At the HSE06 level, monoclinic Lu2Si2O7 in C2/m (+1.5% isotropic strain within the (100) plane) shows a calculated bandgap energy of 6.50 eV. In the lab, unstrained Lu2Si2O7 (C2/m) shows an optical gap of 7.15 eV (10 K, exciton peak in synchrotron VUV luminescence excitation).
According to TPSSh, wurtzite CdSe (-0.75% [11-20] uniaxial strain) has a calculated bandgap energy of 1.38 eV. In experiments on unstrained CdSe (α, P63mc), the band gap is 1.74 eV (298 K).
At the PBEsol+U level, tetragonal Cu2ZnHfS4 in I-42m (-0.8% isotropic strain within the (001) plane) shows a strain energy per atom of 0.637 meV atom⁻¹ and a mean in-plane stress σ_∥ (positive = tensile) of -0.649 GPa.
At the MACE-MPA-0 (machine-learned potential) level, trigonal LaPtAsO6 in P312 shows a Voigt–Reuss–Hill shear modulus of 55.20 GPa, an E_VRH of 146.9 GPa, an elastic stiffness c11 of 251.9 GPa, an elastic stiffness c12 of 124.0 GPa, an elastic stiffness c13 of 96.74 GPa and an elastic stiffness c33 of 185.2 GPa.
At the r2SCAN level, orthorhombic ScTiB4 in Immm shows an intrinsic resistivity at 300 K of 7.5 μΩ-cm.
At the PBEsol level, orthorhombic Al4InP3Se3 in Pmm2 (remark: without LO-TO splitting) shows a highest phonon wavenumber at q = 0 (without LO–TO splitting) of 452 cm⁻¹.
At the AK13 level, Ba2AlTaO6 in Fm-3m (+0.5% uniaxial strain along [001]) shows a calculated minimum vertical band gap of 4.138 eV.
According to r2SCAN, LiCa2AgI6 in R3 has a lowest optical phonon frequency at Γ (imaginary shown as negative) of 35.37 cm⁻¹, a mean electronic dielectric constant ε_∞ of 3.942, an orientationally averaged refractive index in the long-wavelength limit of 1.985 and an optical birefringence (extraordinary minus ordinary) of 0.006.
At the GW (G₀W₀@r²SCAN) level, tetragonal Ga4NP2As in P-4m2 shows a calculated bandgap energy of 1.14 eV.
At the HSE06 level, tetragonal Nb3VMo4 in P4/mmm shows a calculated bandgap energy of 0.00 eV.
At the rVV10 level, monoclinic BiSb3S4Te2 in Cm (+1% [010] uniaxial strain) shows a lowest optical phonon frequency at Γ (imaginary shown as negative) of -25.44 cm⁻¹.
According to r2SCAN, rhombohedral Al5P3As2 in R3m has a formation energy of -0.69 eV atom⁻¹.
At the MACE-MPA-0 (machine-learned potential) level, tetragonal BeCu2SnTe4 in I-4 (-2.4% [100] uniaxial strain) shows a lowest optical phonon frequency at Γ (imaginary shown as negative) of 58.93 cm⁻¹.
According to r2SCAN, hexagonal BaZnOS in P6_3mc has an ε(0) of 11.7.
According to PBEsol, PbTi2O5 in Pmmn has a mass density of 5.792 g/cc, a mean nearest-neighbour (NN) spacing of 1.904 angstrom, a lattice parameter a of 3.708 angstrom, a b lattice parameter of 11.56 angstrom, a c lattice constant of 5.120 angstrom and a mean distance between the lead site and the 8 closest atoms of 2.623 angstrom.
At the rigid-ion Morse (force field) level, anatase TiO2 in I41/amd (+1.5% shear strain between [100] and [001]) shows a strain energy per atom of 0.595 meV atom⁻¹ and a stress in shear of 1.113 GPa.